First-principles data

Calculations on tetragonal NaLiIn$_2$O$_4$ (No. 82) with SCAN+rVV10 yield an E$_{form}$ of -1.82 eV/atom.
Calculations on orthorhombic InAl$_4$N$_5$ (No. 44) with M05-2X yield a computed E$_g$^dir of 6.636 eV. Experimentally, Al0.8In0.2N (alloy, P63mc) has a band gap of 4.44 eV (film, in the basal plane, 300 K, spectroscopic ellipsometry).
Calculations on ZrMo2O8 (Pmn21) (+1% uniaxial strain along [001]) with PBEsol (remark: without LO-TO splitting) yield a highest Γ-point phonon frequency of 997 cm⁻¹.
With r2SCAN, we obtain for orthorhombic B$_2$Se$_3$ (No. 36) an E$_{form}$ of -0.11 eV/atom.
With PBEsol, we obtain for CsLiWO4 (I-4) a frequency of the lowest Γ-point optical mode (negative values denote imaginary frequencies) of 47.02 cm⁻¹.
Calculations on SrZrN2 (R-3m) with PBEsol yield a frequency of the lowest Γ-point optical mode (negative values denote imaginary frequencies) of 102.5 cm⁻¹, an average lattice thermal conductivity at room temperature of 8.001 W m-1 K-1, a 300 K lattice thermal conductivity (LTC) transverse to the c axis of 8.076 W m-1 K-1, a κ$_L$ along the c axis at room temperature of 7.851 W m-1 K-1 and an isotopically pure lattice thermal conductivity κ$_{pure}$ at room temperature, averaged over x, y and z of 8.079 W m-1 K-1.
Calculations on triclinic ZnPbSn$_2$P$_3$Sb (No. 1) (-1% (100) biaxial strain) with r2SCAN (remark: without LO-TO splitting) yield a highest Γ-point phonon frequency of 338 cm⁻¹.
Calculations on orthorhombic ZrSi$_2$C$_3$ (No. 44) with PBEsol yield a frequency of the lowest Γ-point optical mode (negative values denote imaginary frequencies) of 167.1 cm⁻¹.
With rVV10, we obtain for monoclinic HfS$_3$ (No. 11) (+2% axial strain in the [100] direction) a V/N of 21.3 Å³ per atom.
With HSE06, we obtain for Zn2HgBeS4 (I-42m) a computed E$_g$^dir of 2.811 eV.
Calculations on MgYIr2Ge2 (P-3m1) with HSE12s yield a D(E) averaged from about 0.2 eV below to about 0.2 eV above E$_F$ of 0.338 states/eV per atom.
With PBEsol, we obtain for tetragonal HfNiSi (No. 139) a D(E) averaged from about 0.2 eV below to about 0.2 eV above E$_F$ of 0.629 states/eV per atom, a G$_H$ of 105.1 GPa, a VRH Young's modulus of 263.7 GPa, a stiffness matrix element C11 of 278.6 GPa, a stiffness matrix element C12 of 121.9 GPa and a stiffness matrix element C13 of 116.4 GPa.